Computed values

Within RPBE, MnPt (P4/mmm) is found to have a net magnetic moment μ of 0.00 μB per atom.
AgCoCu2 (P4/mmm) (under an applied pressure of 2.5 GPa) was studied in PBE, where its net magnetic moment μ equals 0.41 μB per atom.
CrHf3N4 (Pm-3m) was studied in r2SCAN, where its net magnetic moment μ equals 0.45 μB per atom.
Within r2SCAN, CsCo3F10 (Pma2) is found to have a net magnetic moment μ of 0.00 μB per atom.
Within PBE, NbO8Ti3 (C222) is found to have a net magnetic moment μ of 0.03 μB per atom.
Co3Rh (Pm-3m) was studied in PBEsol, where its net magnetic moment μ equals 1.46 μB per atom.
Within HSEsol, Cl6K2Mo (Fm-3m) is found to have a net magnetic moment μ of 0.22 μB per atom.
Within WC, AlO6Sb2Ti (Pmm2) is found to have a net magnetic moment μ of 0.07 μB per atom.
Ru4Co (R-3m) (+2.4% biaxial strain in the (0001) plane, other dimensions held) was studied in PBE, where its net magnetic moment μ equals 0.34 μB per atom.
rock-salt CrN (Fm-3m) was studied in PBEsol (remark: not the ground state), where its net magnetic moment μ equals 0.91 μB per atom.
BiNi (Fm-3m) (constrained to the CuBi lattice) was studied in PBEsol, where its net magnetic moment μ equals 0.00 μB per atom.
Within WC, FeB (Cmcm) is found to have a net magnetic moment μ of 0.66 μB per atom. As measured, FeB (FeB type, Pnma) has a saturation moment per atom of 0.56 μB (bulk magnetic measurements).
As2Hg2MnO9 (I4cm) was studied in PBE+U, where its net magnetic moment μ equals 0.21 μB per atom.
Within PBE, CrNbS4 (Cmmm) (ferromagnetically ordered) is found to have a net magnetic moment μ of 0.43 μB per atom.
Within revPBE, CoCu2Ni2 (I4/mmm) is found to have a net magnetic moment μ of 0.55 μB per atom.
SmCrGe3 (P63/mmc) was studied in WC, where its net magnetic moment μ equals 1.41 μB per atom.
Within PBEsol, NiAs-type MnSb (ferromagnetically ordered) is found to have a net magnetic moment μ of 1.61 μB per atom. Experiment gives MnSb (P63/mmc) a saturation moment per atom of 1.75 μB.
CrMoC2 (P4/mmm) was studied in PBEsol, where its net magnetic moment μ equals 0.42 μB per atom.
A sheet of V3SnS8 was studied in PBEsol, where its net magnetic moment μ equals 0.23 μB per atom.
Fe5B2Si (I4/mcm) was studied in AM05, where its net magnetic moment μ equals 1.10 μB per atom. As measured, Fe5B2Si (I4/mcm) has a saturation moment per atom of 1.169 μB (tetragonal Cr5B3-type, powder, 10 K, M(H) magnetisation).
Within WC, Cl3CoCs (R-3m) (remark: not the ground state) is found to have a net magnetic moment μ of 0.60 μB per atom.
Within LDA, Co3FeNi3Pd (P-4m2) (+1.2% strain applied along the [001] axis) is found to have a net magnetic moment μ of 1.20 μB per atom.
Within r²SCAN+rVV10, Co4GeSi3 (Pm) is found to have a net magnetic moment μ of 0.23 μB per atom.
FeNi (P3m1) was studied in PBE, where its net magnetic moment μ equals 1.60 μB per atom. In the lab, FeNi (alloy, Fm-3m) shows a saturation moment per atom of 1.64 μB (magnetic induction).
Co2FeMnNi2Pt2 (P4/mmm) (+2.4% (001) biaxial strain) was studied in PBE, where its net magnetic moment μ equals 1.40 μB per atom.
HfN4VZr2 (Pmm2) was studied in PBEsol, where its net magnetic moment μ equals 0.13 μB per atom.
Within rVV10, Al2IrMn (P4/mmm) is found to have a net magnetic moment μ of 0.37 μB per atom.
FePtNi6 (P4/mmm) (+3.6% shear strain between [110] and [001]) was studied in revPBE, where its net magnetic moment μ equals 0.88 μB per atom.
Within PBE+U, Cd2FeGaO5 (Cc) is found to have a net magnetic moment μ of 0.00 μB per atom.
EuCaHfTiO6 (F-43m) was studied in LAK, where its net magnetic moment μ equals 0.70 μB per atom.
Mn3Sn (I4/mmm) was studied in PBE, where its net magnetic moment μ equals 0.26 μB per atom.
Within LDA, Fe3Ni (Fm-3m) (under an applied pressure of 3 GPa) is found to have a net magnetic moment μ of 2.08 μB per atom.